First-principles data

Crystal & Symmetry & Case & Method & Remark & Result & measured \\
\hline
Ti & - & (10-10) film, about 13 Å thick & DFT (LDA) & - & electron work function 3.86 eV & - \\
(1 0 0) YScPb surface & I4/mmm, tetragonal & 4.5 Å thick layer & PET-OMat-S (machine-learned potential) & - & surface energy σ 0.97 J m-2 & - \\
TaTeF2 & P4/mmm & - & DFT-PBEsol & - & average DOS within approximately ±0.4 eV of the Fermi level 0.538 states/eV per atom & - \\
Bi$_{2}$O$_{2}$S & I4/mmm, tetragonal & neutral bismuth vacancy defect (Vac$_\text{Bi}$), 25-site supercell, all Δμ = 0 relative to the elemental phases & DFT (r2SCAN) & doubtful: it includes the strain energy of another functional's geometry & formation enthalpy 5.10 eV & - \\
α-SnSe & - & two-dimensional crystal, 1-layer-thick film & HSE06@PBE & - & calculated E$_{g}$^dir 1.456 eV & bulk SnSe (orthorhombic layered, Pnma): smallest direct gap 1.06 eV (single crystal, 300 K, spectroscopic ellipsometry) \\
epsilon-GaTe & - & two-dimensional crystal, 1-layer-thick film & HSE06@PBE & - & electron affinity 3.48 eV & - \\
Hf$_{2}$IrPtSi$_{2}$ & Pmc2$_{1}$, orthorhombic & neutral silicon on the iridium site (Si$_\text{Ir}$), 24-atom host supercell & DFT-PBEsol & - & average DOS within approximately ±0.4 eV of the Fermi level 0.388 states/eV per atom & - \\
C & Fd-3m & (110) surface, 7.5 Å film, hydrogen-capped & HSE06@PBE & - & E$_{vac}$ − E$_{VBM}$ 3.76 eV & - \\
HfZr$_{2}$TiO$_{8}$ & I$\bar{4}$, tetragonal & neutral interstitial zirconium (Zr$_\text{i}$), 24-site supercell, all Δμ = 0 relative to the elemental phases & MACE-MPA-0 (machine-learned potential) & - & formation enthalpy 2.03 eV & - \\
W4TeS3Se4 & Pm & - & PET-OMAD-S (machine-learned potential) & doubtful: it includes the strain energy of another functional's geometry & ΔE$_{mix}$ vs. Pm WSSe and Pm WTeSe 0.417 meV per atom & - \\
Fe & I4/mmm, tetragonal & aluminum substitutional (Al$_\text{Fe}$), 1 in every 32 substituted & PET-OMat-S (machine-learned potential) & doubtful: it relaxed to a cell whose proportions differ from the given one's by over 8% & substitution energy -0.67 eV & - \\
Zn$_{5}$CdS$_{2}$Se$_{4}$ & R3, rhombohedral & - & DFT (r2SCAN) & - & ΔE$_{f}$ -0.85 eV/atom & - \\